1. rutile HfO2 [P42/mnm]: MS2 V/N 12.3 Å3/atom; vs experiment: HfO2 (P21/c): volume = 11.53 Å³/atom (diffraction)
2. rhombohedral B1 Ga1 Zr2 [R-3m]: r2SCAN+SOC V/N 17.7 Å3/atom
3. ZnSn2Se3 [I4/mmm]: GGA-PBEsol V/N 24.2 Å3/atom
4. monoclinic C4HClN2S2 [P21/c]: DFT-LDA V/N 14.7 Å3/atom; vs experiment: volume = 16.40 Å³/atom (100 K, diffraction)
5. monoclinic Ge1 Ni2 Si1 Ti2 [P21/m], pressurized to 4 GPa: HSE06 hybrid DFT V/N 13.0 Å3/atom
6. hexagonal B3 Co2 [P63/mmc]: PET-OMat-S (machine-learned potential) V/N 8.0 Å3/atom
7. V3Mn3Sb2 [R32]: SevenNet-l3i5 (machine-learned potential) V/N 14.5 Å3/atom
8. Ta2WCo5 [Pmmm], at 8 GPa: EAM (force field) (remark: doubtful: it relaxed to a cell whose proportions differ from the given one's by over 8%) V/N 12.6 Å3/atom
9. tetragonal Fe1 Si1 Sm1 [P4/nmm]: GGA-PBEsol V/N 17.9 Å3/atom
10. rhombohedral Ga1 In1 S3 [R3m]: BEEF-vdW V/N 22.5 Å3/atom
11. tetragonal NbAs (niobium arsenide) [I41md]: SevenNet-l3i5 (machine-learned potential) V/N 17.9 Å3/atom; vs experiment: volume = 17.39 Å³/atom (diffraction)
12. HgZnSeTe [R3m]: Stillinger-Weber (force field) V/N 28.2 Å3/atom
13. tetragonal Pd5 Te1 V1 [P4/mmm], [001] axis strained uniaxially by +1.5%: GGA-PBEsol V/N 16.5 Å3/atom
14. cubic Co1 Ge1 Mn2 [F-43m], pressurized to 12 GPa: SevenNet-l3i5 (machine-learned potential) V/N 11.1 Å3/atom
15. orthorhombic In2 Pu1 [Cmmm], +0.75% (100) biaxial strain: r2SCAN meta-GGA (remark: not the ground state; doubtful: it relaxed to a cell whose proportions differ from the given one's by over 8%) V/N 26.2 Å3/atom
16. tetragonal F1 S1 Sm1 [P4/nmm], pressurized to 8 GPa: r2SCAN meta-GGA V/N 16.3 Å3/atom; vs experiment: F1 S1 Sm1 (P4/nmm) at ambient pressure: volume = 17.18 Å³/atom (diffraction)
17. monoclinic Ga3 In2 P4 Sb1 [Cm], [010] axis strained uniaxially by -2.4%: r2SCAN meta-GGA V/N 23.6 Å3/atom
18. cadmium germanium phosphide chalcopyrite: DFT-LDA V/N 21.8 Å3/atom; vs experiment: volume = 22.15 Å³/atom (diffraction)
19. trigonal C2 P2 V1 Zr3 [P-3m1]: HSE06 hybrid DFT V/N 14.3 Å3/atom
20. PtNi [R-3m], no spin: GGA-PBEsol V/N 12.9 Å3/atom
21. SrMgZn2In2 [P-3m1]: r2SCAN meta-GGA V/N 23.7 Å3/atom
22. trigonal B1 Ga2 In3 Sb6 [P3m1]: PET-OMat-S (machine-learned potential) V/N 31.2 Å3/atom
23. bromoform (CHBr3) [P63], pressurized to 4.5 GPa: rVV10 V/N 19.2 Å3/atom
24. orthorhombic Na3 Nb1 S2 Se2 [Cmm2]: GGA-PBEsol V/N 42.6 Å3/atom
25. trigonal Br3 F1 H2 Sc2 [P3m1]: PET-MAD-S 1.6+D3(BJ) (machine-learned potential) V/N 16.7 Å3/atom
26. orthorhombic C1 N6 O1 [Pnma], +2.25% (001) biaxial strain: r2SCAN+D3(BJ) (remark: doubtful: the pseudopotential, basis or grid may have caused an error) V/N 13.2 Å3/atom; vs experiment: unstrained C1 N6 O1 (Pnma): volume = 13.58 Å³/atom (150 K, diffraction)
27. orthorhombic Cl2 Li5 P1 S4 [Amm2], [010] axis strained uniaxially by -3%: PET-OMAD-S (machine-learned potential) V/N 17.8 Å3/atom
28. orthorhombic B4 Cr2 Ta1 [Immm]: GGA-PBEsol V/N 8.6 Å3/atom
29. orthorhombic C1 N2 V3 W1 [Imm2], +2.4% (010) biaxial strain: GGA-PBEsol V/N 10.2 Å3/atom
30. monoclinic Al1 In1 P1 Sb1 [P21/m], +2% (001) biaxial strain: HSE12s V/N 23.2 Å3/atom
31. cubic Mn3Si (trimanganese silicide) [Fm-3m]: HISS (remark: doubtful) V/N 15.6 Å3/atom; vs experiment: volume = 11.71 Å³/atom (diffraction)
32. monoclinic Ga2 S1 Sb2 Se5 [Cm], [001] axis strained uniaxially by +1.5%: r2SCAN+D3(BJ) V/N 24.5 Å3/atom